DFT results

r2SCAN+rVV10 predicts that Tl2HfF6 in Fm-3m, cubic has a bulk modulus K of 24 GPa. PBE gives Ba2AuAlGe2 in Imm2 a mass per unit volume of 6.16 g/cm³, a signed distance to the hull of all other phases (positive above) of 24 meV per atom, a cohesive energy Ec of 3.54 eV per atom and a Fermi-level density of states of 0.60 per eV per atom. r2SCAN+U gives Hg2Ni3F12 in R-3, rhombohedral a net magnetization of 0.00 μB/atom. Measurements on Cu3AsS4 (I-42m) find a density of 4.38 g/cm³ (tetragonal, natural mineral, minor Sb). PBE predicts that luzonite Cu3AsS4 has a mass per unit volume of 4.36 g/cm³, a signed distance to the hull of all other phases (positive above) of -16 meV per atom, a cohesive energy Ec of 3.43 eV per atom and a Fermi-level density of states of 0.21 per eV per atom. HSE06 predicts that Rb2NaTaS4 in Fddd, orthorhombic has a theoretical smallest direct gap of 3.80 eV. When LaTe (Fm-3m) is measured, the volume is 33.11 Å³/atom (diffraction) and the formation enthalpy is -1.447 eV/atom (298 K, Knudsen effusion mass spectrometry). LDA predicts that rock-salt lanthanum monotelluride (compare: elements) has a volume in the local-density approximation of 31.91 Å³/atom and an E_form calculated within the LDA of -1.616 eV per atom. In experiments on Rh2FeSb (phase not stated), the saturation moment per atom is 0.7 μB (77 K, in 7 kOe). r2SCAN predicts that Rh2FeSb in I4/mmm has a net magnetization of 0.90 μB/atom. r2SCAN+U predicts that CoFe5O8 in C2/m, monoclinic has a cell volume per atom of 10.7 Å³/atom. r2SCAN gives RbI7 in R3m, rhombohedral (NM calculation) a cell volume per atom of 77.9 Å³/atom. r2SCAN+D4 predicts that Bi3Al2Te3Br9 in Cm, monoclinic (orbitals: Al Bi Br Te) has a monolayer VBM Br(p) fraction of 100 %, a relative Te-s weight at the valence band edge of the isolated layer of 0.0 %, a monolayer VBM Te(p) fraction of 0.0 %, an Al s contribution to the monolayer conduction band minimum of 0.0 %, an Al p-orbital character of the CBM in the freestanding monolayer of 0.0 % and a Bi s contribution to the monolayer conduction band minimum of 1 %. PBEsol+DMFT at 600 K with U = 6.8 eV and a fixed double counting gives Co2Cu in R-3m, rhombohedral (u: 6.8, double counting: fixed, kelvin: 600) a minimum of the magnetic-ion character at the VBM and at the CBM (DMFT, 0 if gapless or if the gap is set by a wide band) of 0.0 %. r2SCAN+rVV10 predicts that FeOCl·2H2O in C2/c, monoclinic has a theoretical smallest direct gap of 2.18 eV.